At the HSE level, chalcopyrite copper gallium ditelluride (+1% strain applied along the [110] axis) shows a computed smallest direct gap of 1.296 eV, a hole mass (harmonic mean over directions) of 0.212 m_e, an energy relative to the unstrained cell of 0.602 meV/atom and a uniaxial stress, positive in tension of 0.695 GPa. In the lab, CuGaTe2 (I-42d) shows a hole mass of 0.65 m_e (powder, doped, 300 K, density-of-states mass from measured Seebeck and Hall data). In the lab, unstrained CuGaTe2 (chalcopyrite, I-42d) shows a band gap of 1.23 eV.
At the HSE12 level, LaSb2O4Cl (P4/mmm, tetragonal) shows a computed smallest direct gap of 2.811 eV.
According to HSE, AgGaSe2O8 (C2/m, monoclinic) (+3.6% [001] uniaxial strain, lateral dimensions fixed) has a computed smallest direct gap of 3.591 eV, an energy relative to the unstrained cell of 1.871 meV/atom and a uniaxial stress, positive in tension of 1.471 GPa.
According to HSE, BaZnGe2O6 (R-3) (on the lattice of SrZnGe2O6) has a computed smallest direct gap of 5.322 eV, a hole mass (harmonic mean over directions) of 1.690 m_e, a shear modulus (Hill average) of 58.16 GPa, a Young's modulus (Hill average) of 154.6 GPa, an elastic constant C11 of 294.2 GPa and an elastic constant C12 of 109.8 GPa.
At the LC-ωPBE level, Ba3La4O9 (R3, rhombohedral) shows a computed smallest direct gap of 9.597 eV.
According to HSE06+D3, C6H4N2O4 (P21/c, monoclinic) (under 3 GPa pressure) has a computed smallest direct gap of 3.254 eV.
At the RS-DDH level, C6H4Br2S (P21/c, monoclinic) (under 1.5 GPa pressure) shows a computed smallest direct gap of 4.209 eV.
According to HSE, ZnVPO6 (Cm) has a computed smallest direct gap of 4.090 eV.
At the r2SCAN+rVV10 level, CaSnCl4 (C2/m) shows a computed smallest direct gap of 3.339 eV.
According to r²SCAN, CdSiN2 (I-42d, tetragonal) (+1.2% isotropic strain within the (001) plane) has a computed smallest direct gap of 2.699 eV.
According to DD-PBE0, NaAg2InCl6 (R3, rhombohedral) has a computed smallest direct gap of 4.092 eV.
At the HSE level, calcite-type gallium orthoborate shows a computed smallest direct gap of 6.242 eV and a median energy of the optical transitions of 13.89 eV.
According to rVV10, C4Cl4S3 (P-1) (+1.5% biaxial strain in the (001) plane) has a computed smallest direct gap of 1.568 eV.
According to HSE, La2YScO6 (P-6m2, hexagonal) has a computed smallest direct gap of 3.030 eV.
According to r²SCAN, Ga5Al3Sb8 (R3m, rhombohedral) has a computed smallest direct gap of 0.655 eV.
At the r2SCAN+D3(BJ) level, Sb2Te3 (diantimony tritelluride) (P-3m1, trigonal) (+2% strain applied along the [1-100] axis) shows a computed smallest direct gap of 0.342 eV.